Calculated properties

crystal	symmetry	system	functional	remark	result	lab value
TiHf2S3Se3	P3m1	-	rev-vdW-DF2	-	average volume per atom 22.4 A^3/atom	-
Cu6FeGeS8	F-43m	-1.6% biaxial strain in the (001) plane	PET-OMat-S (machine-learned potential)	-	average volume per atom 17.7 A^3/atom	-
ordered In0.5Ga0.5O	P6_3/mmc	-	GGA-PBEsol	-	density ρ 7.087 g/cm³; mean NN distance 2.066 Å; unit-cell edge length a 2.994 Å; lattice constant c 13.07 Å; mean distance d_avg of the 6 nearest atoms from the Ga site 2.002 Å	-
Mo9PtNiCu	P4mm	+2.4% biaxial strain in the (001) plane	GGA-PBEsol	-	ε⊥ (normal to the (001) plane) -3.679 %	-
Tl6VO5	I4mm	-	r²SCAN	-	maximum local spin moment 0.840 μB	-
NaSrHg2	Fm-3m	-	PET-OMAD-S (machine-learned potential)	-	average volume per atom 27.4 A^3/atom	-
CuAu-ordered GaSb0.5As0.5	P-4m2	+1.5% biaxial strain in the (100) plane	r²SCAN	-	lowest optical-branch frequency at the BZ center (negative for an imaginary mode) 68.04 cm^-1	-
CuGaS2	P3m1	-	GGA-PBEsol	-	average volume per atom 18.8 A^3/atom	CuGaS2 (I-42d): volume 18.72 Å³/atom (diffraction)
In2GaAlO6	R3	-	GGA-PBEsol	-	hole effective mass (harmonic mean over directions) 1.874 m₀	-
15R-ZnS	R3m	-	GGA-PBEsol	-	formation enthalpy -0.81 eV atom⁻¹	ZnS (phase not stated): formation enthalpy -48.5 kcal/mol (298 K)
ordered GaP0.5Sb0.5	P-4m2	on the lattice of Ga2AsSb	HSE06	-	computed Eg (direct) 0.650 eV	-
In2AlAs3	P3m1	-	PET-OMAD-S+D3(BJ) (machine-learned potential)	-	average volume per atom 25.6 A^3/atom	-
Ta2NbP3	P-3m1	-	GGA-PBEsol	-	bulk modulus 193 GPa	-
PbSi4CGe4	R3m	at 2 GPa	rev-vdW-DF2	-	DOS near EF (about ±0.2 eV) 0.235 states/eV per atom	-
ordered SnS0.5Se0.5	Amm2	-	LDA	-	average volume per atom 23.5 A^3/atom	-
NbP	I41md	-0.8% biaxial strain in the (100) plane	GGA-PBE	-	average volume per atom 15.8 A^3/atom	-
rutile RuO2	-	at 1.5 GPa	GFN1-xTB (tight binding)	-	average volume per atom 10.5 A^3/atom	RuO2 (P42/mnm) at ambient pressure: volume 10.46 Å³/atom (diffraction)
YAl2Si2	P-3m1	-	GGA-PBEsol	-	average volume per atom 19.6 A^3/atom	volume 20.06 Å³/atom (diffraction)
GaAl2P2Sb	P3m1	-	PBEsol+D3(BJ)	-	formation enthalpy -0.23 eV atom⁻¹	-
BaAgBi	P6_3/mmc	at 0.5 GPa	optB86b-vdW	-	computed bandgap energy 0.00 eV	-
RhCd2	P4/mmm	+1.6% biaxial strain in the (001) plane	GGA-PBEsol	without LO-TO splitting	highest Γ-point phonon frequency 219 cm^-1	-
B2 AuMg	Pm-3m	+2.4% uniaxial strain along [001]	EAM (force field)	without LO-TO splitting	highest Γ-point phonon frequency 264 cm^-1	-
cubic Y2O3	Ia-3	-	LDA	doubtful: it includes the strain energy of another functional's geometry	formation enthalpy -3.98 eV atom⁻¹	formation enthalpy -1900 kJ/mol (298 K)
AuIn2	Fm-3m	-	GGA-PBE	-	computed bandgap energy 0.00 eV	band gap 0 eV (a metal, no gap)
Rh2Co3Cu3Al8	Pmm2	+3.38% shear strain between [100] and [010]	PET-OMat-S (machine-learned potential)	-	E_strain 4.857 meV per atom; shear stress 3.606 GPa	-
Janus SnSSe	-	-	PET-MAD-S 1.6+D3(BJ) (machine-learned potential)	-	formation enthalpy -0.50 eV atom⁻¹	-
In4AlGaTe6	-	sheet	GGA-PBEsol	doubtful	ionization potential (IP) 5.47 eV	-
InC	Fm-3m	-	rSCAN	-	average volume per atom 13.6 A^3/atom	-
Nb2W2S7Se	Pm	-3.6% uniaxial strain along [100]	PBE+D3(BJ)	-	average volume per atom 17.9 A^3/atom	-
ordered Cd0.25Zn0.75S	P3m1	-	LDA	-	average volume per atom 20.3 A^3/atom	-
TaNb4N5	Amm2	+2.25% biaxial strain in the (001) plane	PET-OMat-S (machine-learned potential)	-	average volume per atom 11.4 A^3/atom	-
ordered Ga0.125Al0.875As	C2/m	-1.5% uniaxial strain along [100]	GGA-PBEsol	-	unit-cell edge length a 11.72 Å; unit cell dimension b 7.549 Å; lattice constant c 6.531 Å; density ρ 4.932 g/cm³; mean NN distance 2.616 Å; distance from aluminum to the closest atom in its first coordination shell 2.607 Å	-